{"compound": "Ba2 Bi1 O6 Ta1", "space_group": "No. 123", "system": "pressure: 12 GPa", "method": "DFT-PBE", "lattice constant a [Å]": 4.213, "lattice constant c [Å]": 8.439, "density [g/cm³]": 8.430, "mean distance to the nearest neighbour [Å]": 2.224, "shortest distance from Ba to its first shell of neighbours [Å]": 2.976, "longest distance from Ba to its first shell of neighbours [Å]": 2.987}
{"compound": "Ag2 Ge1 Pb1 Te4", "space_group": "No. 40", "system": "(001) in-plane biaxial strain of -1.6%", "method": "TPSS", "electron effective mass [electron masses]": 0.41}
{"compound": "C6 Ge1 Si5", "space_group": "No. 156", "system": "(0001) in-plane biaxial strain of -3%", "method": "DFT-PBE", "volume [Å³ per atom]": 10.2}
{"compound": "Ge1 Hf1 O8 Sn2", "space_group": "No. 8", "method": "HSE06@PBE", "theoretical band gap [eV]": 3.46}
{"compound": "B2 VRu", "space_group": "Pm-3m", "method": "DFT (LDA)", "lattice constant a [Å]": 2.948, "density [g/cm³]": 9.856, "mean distance to the nearest neighbour [Å]": 2.553, "measured": "a = 3 Å (diffraction)"}
{"compound": "Ge3 O9 Rb1 V1", "space_group": "No. 188", "method": "PBE+U", "formation energy [eV per atom]": -2.16}
{"compound": "β-quartz silica", "method": "revPBE", "remark": "doubtful: it includes the strain energy of another functional's geometry", "formation energy [eV per atom]": -2.68, "measured": "SiO2 (alpha quartz, P3121): formation enthalpy = -910.7 kJ/mol (single crystal, 298.15 K)"}
{"compound": "Hf2 O8 Ti1 V1", "space_group": "No. 8", "system": "(100) in-plane biaxial strain of +1%", "method": "DFT-r2SCAN", "largest spin moment on one atom [μB]": 0.745, "energy relative to the unstrained cell [meV/atom]": 2.128, "mean in-plane stress, positive in tension [GPa]": 2.604}
{"compound": "vacancy-ordered double perovskite rubidium hexachlorostannate", "system": "uniaxial strain ε = -1.5% along [110]", "method": "DFT-r2SCAN", "remark": "without LO-TO splitting", "highest zone-center phonon [cm⁻¹]": 309, "measured": "unstrained Rb2SnCl6 (Fm-3m): highest zone-centre phonon = 318.2 cm⁻¹ (single crystal, 295 K, Raman)"}
{"compound": "Co1 Fe1 Ni1 Pt1", "space_group": "No. 47", "system": "+1.6% biaxial (010) strain at constant perpendicular cell length", "method": "optB88-vdW", "magnetic moment [μB per atom]": 1.41, "measured": "unstrained Co1 Fe1 Ni1 Pt1 (alloy, Fm-3m): saturation moment per atom = 1.452 μB (50 K, isothermal magnetization)"}
{"compound": "ZrBi", "space_group": "P63/mmc", "method": "DFT-PBEsol", "volume [Å³ per atom]": 25.9, "measured": "ZrBi (Cmcm): volume = 24.80 Å³/atom (293 K, diffraction)"}
{"compound": "Co1 Ga3", "space_group": "No. 136", "system": "uniaxial strain ε = -0.5% along [001]", "method": "PET-OMat-S (machine-learned potential)", "volume [Å³ per atom]": 15.9, "measured": "unstrained Co1 Ga3 (P42/mnm): volume = 15.64 Å³/atom (diffraction)"}
{"compound": "Ce3 In1 O1", "space_group": "No. 221", "method": "DFT-PBEsol", "formation energy [eV per atom]": -1.34}
{"compound": "O2 Pb1 Sn1", "space_group": "No. 99", "method": "DFT (LDA)", "volume [Å³ per atom]": 17.4}
{"compound": "Ag1 Al1 Pt1 Rh1", "space_group": "No. 47", "method": "SCAN", "remark": "doubtful: it includes the strain energy of another functional's geometry", "formation energy [eV per atom]": -0.47}
{"compound": "sodium tetrasulfide", "space_group": "No. 164", "method": "PBE+D3(BJ)", "density [g/cm³]": 2.586, "mean distance to the nearest neighbour [Å]": 2.637, "lattice constant a [Å]": 3.353, "lattice constant c [Å]": 5.747, "shortest distance from Na to another atom [Å]": 2.816, "measured": "NaS2 (I-42d): density = 2.08 g/cm³"}
{"compound": "Al1 Co2 In1 O5", "space_group": "No. 194", "method": "PBE+U", "largest spin moment on one atom [μB]": 2.700}
{"compound": "delafossite PtCoO2", "method": "LDA+U", "volume [Å³ per atom]": 9.8}
{"compound": "CdI2-type tin diselenide", "method": "DFT-HSE06", "theoretical smallest direct gap [eV]": 1.550, "measured": "smallest direct gap = 1.62 eV (CdI2 type, single crystal, 300 K, forbidden direct transitions, optical absorption edge)"}
{"compound": "ferrite (iron)", "system": "(001) in-plane biaxial strain of +1.5%", "method": "DFT-PBE", "density of states within about 0.2 eV of the Fermi level [states/eV per atom]": 0.981, "mean Fermi velocity [10⁵ m/s]": 3.875, "spin polarisation near the Fermi level [%]": 45.33, "largest spin moment on one atom [μB]": 2.188, "energy relative to the unstrained cell [meV/atom]": 4.763, "mean in-plane stress, positive in tension [GPa]": 4.319, "measured": "unstrained Fe (bcc, Im-3m): ordered moment = 2.22 μB (for Fe, polarised neutron diffraction)"}
{"compound": "Cd3 Hg1 Pd3 Sn1", "space_group": "No. 6", "system": "(100) in-plane biaxial strain of -2%", "method": "DFT-PBE", "longest distance from Pd to its first shell of neighbours [Å]": 3.570, "strain normal to the (100) plane [%]": 2.585}
{"compound": "Ca1 Hf1 Ni4 Si4", "space_group": "No. 12", "method": "PET-OMat-S (machine-learned potential)", "formation energy [eV per atom]": -0.68}
{"compound": "MnP-type iron arsenide", "system": "(100) in-plane biaxial strain of +1.5%", "method": "SevenNet-l3i5 (machine-learned potential)", "energy relative to the unstrained cell [meV/atom]": 1.464, "mean in-plane stress, positive in tension [GPa]": 1.052}
{"compound": "ordered ZnS0.5Se0.5", "space_group": "No. 156", "method": "PBEsol0", "theoretical smallest direct gap [eV]": 3.259}